Calculated properties

We ran HSE06 on Cd₃Hg₃SeTe₅ (space group Cm, no. 8) and found that its calculated width of the largest electronic gap close to EF is 0.420 eV and its calculated ε(lowest unoccupied) − ε(highest occupied) is 0.420 eV.
When neutral Va_Al (site 1 of 3) in Al₄Ba₂GeSi₃ (space group P-4m2, no. 115) (30-atom cell) is calculated with r²SCAN+SOC, the average DOS within approximately ±0.4 eV of the Fermi level is 0.264 states/eV per atom.
When the (110) facet of Mn₂SiW (space group Fm-3m, no. 225) (6.1 Å film) is calculated with PBEsol, the calculated energy gap is 0.00 eV.
We ran TASK on W_Sc in C₃Sc₄ (space group I-43d, no. 220) (1 in 16) and found that its calculated width of the largest electronic gap close to EF is 0.455 eV and its calculated ε(lowest unoccupied) − ε(highest occupied) is 0.000 eV.
When the (11-20) surface of Mo2O3 (space group R-3c) (9.3 Å film) is calculated with r2SCAN, the average DOS within approximately ±0.2 eV of the Fermi level is 0.252 states/eV per atom.
Experiment gives Sb2Se3 (Pnma) a volume of 27.09 Å³/atom (diffraction). When Sb₂Se₃ (space group C2/m, no. 12) is calculated with HSE06+D3, the cell volume per atom is 27.1 Å3/atom.
When As substituting for Se (site 2 of 3) in Cd7Se6Te (space group I-4m2) (1 in 12) is calculated with r2SCAN (remark: doubtful), the cell spin magnetic moment is 0.402 Bohr magnetons and the max. atomic spin moment ms is 0.164 Bohr magnetons.
When Ga_Pb in Br₃LiPb (space group P2₁/m, no. 11) (1 in 6) is calculated with PBEsol (remark: doubtful: it relaxed to a cell whose proportions differ from the given one's by over 8%), the energy of substitution is 1.28 eV.